Simulation summary

[LDA] LiBSe2 [P3m1]: formation energy = -0.32 eV per atom
[PBE] ferroelectric LN, starting from the R3c structure: calculated lowest direct band-gap energy E_dir = 3.588 eV [experiment: smallest direct gap = 3.8 eV (single crystal, optical absorption)]
[PET-OMAD-S (machine-learned potential)] WTiO4 [Pmn21], +1% biaxial strain in the (001) plane: ΔE vs. the undeformed cell = 1.919 meV atom⁻¹, mean biaxial stress (tension positive) = 2.921 GPa
[MACE-MPA-0 (machine-learned potential)] hexagonal palladium silicide, -1% equibiaxial strain in (0001): ΔE vs. the undeformed cell = 1.294 meV atom⁻¹, mean biaxial stress (tension positive) = -1.458 GPa
[LDA] Ge3Sn [P21/m], +0.8% biaxial strain in the (001) plane: density of states within about 0.2 eV of the Fermi energy = 0.097 states/eV per atom, ΔE vs. the undeformed cell = 1.272 meV atom⁻¹, mean biaxial stress (tension positive) = 1.026 GPa
[PBE] Ti2PbC [P63/mmc], -0.75% biaxial strain in the (0001) plane: density of states within about 0.2 eV of the Fermi energy = 0.513 states/eV per atom
[GFN1-xTB (tight binding)] hcp copper [P63/mmc] (remark: without LO-TO splitting): highest optical phonon frequency at Γ = 149 1/cm
[LDA] Mg2GeTiO6 [Cc]: direction-averaged hole mass mh (harmonic mean) = 3.561 mₑ
[PBE] CdGeSi2O7 [C2]: mean distance d_avg of the 6 nearest atoms from the Ge site = 1.931 angstrom
[PBE+D4] cubic potassium cadmium fluoride [Pm-3m] (remark: without LO-TO splitting): highest optical phonon frequency at Γ = 420 1/cm
[WC] sodium niobium oxide [R3c]: calculated lowest direct band-gap energy E_dir = 2.369 eV [experiment: NaNbO3 (Pbcm): smallest direct gap = 4.45 eV (295 K, spectroscopic ellipsometry)]
[PBE] CuPt-ordered In0.5Ga0.5Sb: volume per atom = 33.8 Å3/atom
[PBEsol] orthorhombic lanthanum dititanate [Cmc21], -0.5% equibiaxial strain in (010): ΔE vs. the undeformed cell = 0.747 meV atom⁻¹, mean biaxial stress (tension positive) = -1.850 GPa
[PBEsol] GeZrO4 [R-3m] (remark: doubtful: two programs disagree under PBEsol): CBM effective mass = 0.57 mₑ
[PBE] Ge2Ti2Te5 [P-3m1], +3% uniaxial strain parallel to [11-20]: calculated band gap = 0.00 eV
[PET-OMAD-S (machine-learned potential)] Sc2Ga3Al3N8 [Pm]: wavenumber of the lowest-lying optical phonon at the Brillouin zone centre (negative if imaginary) = 96.33 1/cm
[RPBE] ordered AlP0.5As0.5 [R3m], -1.5% uniaxial strain parallel to [11-20]: calculated lowest direct band-gap energy E_dir = 2.143 eV
[TPSS] WTi3Si4 [Pmm2], -4.5% uniaxial strain along [001]: density of states within about 0.2 eV of the Fermi energy = 0.542 states/eV per atom
[r2SCAN] WMoS2Se2, nanosheet, biaxial in-plane strain ε = +0.8%: calculated band gap = 1.77 eV
[GW (G0W0@PBE)] Ga2AlN3 [P3m1], +3% biaxial strain in the (0001) plane: calculated lowest direct band-gap energy E_dir = 3.108 eV [experiment: Ga2AlN3 (alloy, P63mc): band gap = 4.09 eV (film, photoluminescence peak)]
[r2SCAN] Ge11C [P3m1], -0.8% equibiaxial strain in (0001): cell parameter a = 3.877 angstrom, cell length c = 19.19 angstrom, crystal density = 5.391 g cm⁻³, mean nearest-neighbor separation = 2.327 angstrom, shortest C–neighbor distance in the first coordination shell = 1.989 angstrom, maximum first-shell bond length around carbon = 1.989 angstrom
[LDA] FePd6In [P4/mmm], on the lattice of FePd6Au: density of states within about 0.2 eV of the Fermi energy = 0.796 states/eV per atom, spin polarization around the Fermi energy = -16.43 %, largest local spin magnetic moment μ_spin = 3.159 Bohr magnetons
[PET-OMAD-S (machine-learned potential)] SnZnSeTe [R3m]: formation energy = -0.31 eV per atom
[LDA] aluminum nitride (remark: without LO-TO splitting): highest optical phonon frequency at Γ = 731 1/cm [experiment: AlN (F-43m): highest zone-centre phonon = 646 cm⁻¹ (film, infrared spectroscopic ellipsometry)]
[LDA] rocksalt indium monoselenide: C44 = 15.41 GPa
[PET-MAD-S 1.6 (machine-learned potential)] MgTe3 [P-421m], -2% equibiaxial strain in (001): ΔE vs. the undeformed cell = 7.978 meV atom⁻¹, mean biaxial stress (tension positive) = -1.842 GPa
[LDA] ordered Si0.5Ge0.25Sn0.25 [Cm], -1.2% uniaxial strain parallel to [100]: maximum first-shell bond length around germanium = 2.607 angstrom, average lateral strain = 0.307 %
[LDA] In3As2Sb [I-4m2]: C44 = 33.38 GPa, ν (Hill average) = 0.297, Vickers hardness predicted by an empirical model = 3.855 GPa, aggregate compressional wave velocity VP = 3.920 km/s, polycrystalline shear wave velocity = 2.106 km/s, θD from elastic constants = 226.2 K
[MACE-MPA-0 (machine-learned potential)] Fe7IrMnNi5 [P4mm]: wavenumber of the lowest-lying optical phonon at the Brillouin zone centre (negative if imaginary) = 42.92 1/cm
[HSE06] SrCdZnAs2 [P3m1], (0001) in-plane biaxial strain of +3%, no out-of-plane cell relaxation: calculated lowest direct band-gap energy E_dir = 0.629 eV
[PBE] PbFCl-type CaFCl, under 2.5 GPa: calculated band gap = 5.58 eV
[SCAN] HfGeZr2O8 [P1]: calculated lowest direct band-gap energy E_dir = 4.489 eV